Within HSE06, TlGeS$_{2}$ (space group Pnma, orthorhombic) is found to have a theoretical E$_{g}$^dir of 2.35 eV and a theoretical E$_{g}$ (with SOC) of 2.18 eV.
Within r²SCAN, CsGd$_{2}$Ag$_{3}$Te$_{5}$ (space group Cmcm, orthorhombic) is found to have a largest atomic magnetic moment of 7.02 Bohr magnetons, a saturation magnetization of 0.00 T and an E(lowest non-FM order) − E(FM) of -2 meV per magnetic atom.
The (311) surface of Pt5B2 (space group C2/c) was studied in r2SCAN+rVV10 (remark: perhaps lowered by a distortion), where its surface energy per unit area equals 1.80 J/m².
Ir4Cu2B3 (space group Amm2) was studied in r²SCAN, where its bulk modulus K equals 267 GPa.
Within r²SCAN, Ca2FeMoO6 (space group P21/c) is found to have a volume of 11.4 Å3/atom. In the lab, it shows a volume of 11.52 Å³/atom (diffraction).
UIrAl (space group P-62m) was studied in r²SCAN, where its volume equals 19.0 Å3/atom.
defect chalcopyrite CdAl2S4 (space group I-4) was studied in DD-r2SCANH with spin-orbit coupling, where its theoretical electronic band gap equals 4.74 eV. In experiments on it, the band gap is 4.2 eV (tetragonal, approximate).
Within HSE06, scheelite-type SrMoO4 (space group I41/a) is found to have a theoretical E$_{g}$^dir of 5.22 eV.
Within r2SCAN, harmonic, Sr$_{3}$Sc$_{4}$O$_{9}$ (space group R3, rhombohedral) is found to have a r2SCAN frequency of the lowest optical mode at Γ (negative values denote imaginary frequencies) of 41 1/cm, a highest zone-centre mode frequency from r²SCAN, neglecting LO–TO splitting of 732 1/cm, a minimum r2SCAN phonon frequency at cell-doubling zone-boundary points (negative if imaginary) of -16 1/cm, a frequency of the most unstable phonon mode from r2SCAN (negative, or 0 if all modes are stable) of -16 1/cm and an upper limit of the r2SCAN phonon spectrum of 732 1/cm.
HfCuGe (space group I4/mmm, tetragonal) was studied in r2SCAN, from the Fermi surface, where its mean plasma energy ħω_p equals 4.39 eV.
Within RPBE, the (0001) surface of CeIr3 (space group R-3m) is found to have an E$_{ads}$(O) from RPBE of -1.03 eV.
Within r²SCAN, Sm2PbO (space group P4/nmm) is found to have a formation energy of -2.02 eV atom⁻¹.
Within r²SCAN, CdZn$_{2}$O$_{3}$ (space group Cmc2$_{1}$, orthorhombic) is found to have a shear modulus μ of 31 GPa and an elastic modulus of 87 GPa.
Rh7In3 (space group P21/m) was studied in r²SCAN, where its shear modulus μ equals 66 GPa and its elastic modulus equals 179 GPa.
Sr3RhZn3 (space group C2/m) was studied in r2SCAN+rVV10, where its net magnetization equals 0.00 Bohr magnetons per atom.
Ti$_{3}$Ru$_{4}$Si (space group R$\bar{3}$m, rhombohedral) was studied in r²SCAN, where its net magnetization equals 0.00 Bohr magnetons per atom.
Within r2SCAN+rVV10, a (101)-oriented MnNbSe$_{5}$ surface (space group P2$_{1}$/m, monoclinic) is found to have a surface energy per unit area of 0.34 J/m².
Within r²SCAN, SrPt$_{2}$Bi$_{2}$ (space group P2$_{1}$/m, monoclinic) is found to have a volume of 25.6 Å3/atom.
Within HSE06, Ca$_{2}$NI (space group P6$_{3}$/mmc, hexagonal) is found to have a theoretical electronic band gap of 3.43 eV.
AlSb$_{3}$O$_{6}$ (space group Cmc2$_{1}$, orthorhombic) was studied in r²SCAN, where its formation energy equals -1.72 eV atom⁻¹.
Within r²SCAN, Mg as a dilute alloying solute in MgPt$_{15}$Si$_{24}$ (space group P3m1, trigonal) (remark: with the Mg on Si) is found to have a dissolution energy of the dopant of -1.31 eV, a dopant solution enthalpy ΔH$_{sol}$ at the solid solubility limit of -0.20 eV, a volume change per dopant atom of 3.6 Å^3 and a solute-vacancy binding energy of -0.30 eV.
a (110)-oriented thorium digermanide surface (space group Cmmm, orthorhombic) was studied in r²SCAN, where its surface energy per unit area equals 0.99 J/m².
Within r2SCAN+rVV10, Hg$_{2}$CdTe$_{2}$S (space group Imm2, orthorhombic) is found to have a volume of 31.3 Å3/atom.
Within r²SCAN, the (02-21) surface of YScO2 (space group R-3m) is found to have a WF of 2.63 eV.
thallium trichloride (space group C2/m, monoclinic) (no spin) was studied in r2SCAN+rVV10, where its volume equals 27.7 Å3/atom.
Sodium incorporated on the yttrium sublattice (NaY) in CaY$_{2}$O$_{4}$ (space group Fd$\bar{3}$m, cubic) was studied in r2SCAN, against HSE06's band edges, where its energy separation between the deepest defect level and the nearest band edge equals 1.72 eV.
KPb2(CO3)2F (space group P63/mmc) was studied in HSE06, where its theoretical electronic band gap equals 4.47 eV. Measurements on KPb2(CO3)2F (P63/mmc) find a band gap of 3.9 eV (UV-vis absorption edge).
Within r²SCAN, Ca$_{3}$SnTe$_{4}$ (space group R$\bar{3}$m, rhombohedral) is found to have a net magnetization of 0.00 Bohr magnetons per atom.
Within HSE06, Sr4In6O13 (space group Iba2) is found to have a theoretical E$_{g}$^dir of 1.85 eV, a mass density of 6.06 g/cm^3 and a formation energy ΔE$_{cp}$ relative to the most competing phases of 78 meV atom⁻¹.
Hf4PbC3 (space group P63/mmc) was studied in r2SCAN+rVV10, where its bulk modulus K equals 181 GPa.
Within r²SCAN, the (010) surface of B33 TiNi (space group Cmcm) (remark: on (010), O next to Ti, H to Ni and Ti) is found to have an E$_{a}$(H$_{2}$O* dissociation, r2SCAN) of 0.29 eV, a r2SCAN dissociative adsorption energy of H$_{2}$O (adjacent fragments) of -2.75 eV and an E$_{TS}$ for H$_{2}$O dissociation in r2SCAN of -0.706 eV.
Li$_{24}$RhNb$_{7}$O$_{32}$ (space group Cm, monoclinic) was studied in r²SCAN, where its bulk modulus K equals 103 GPa.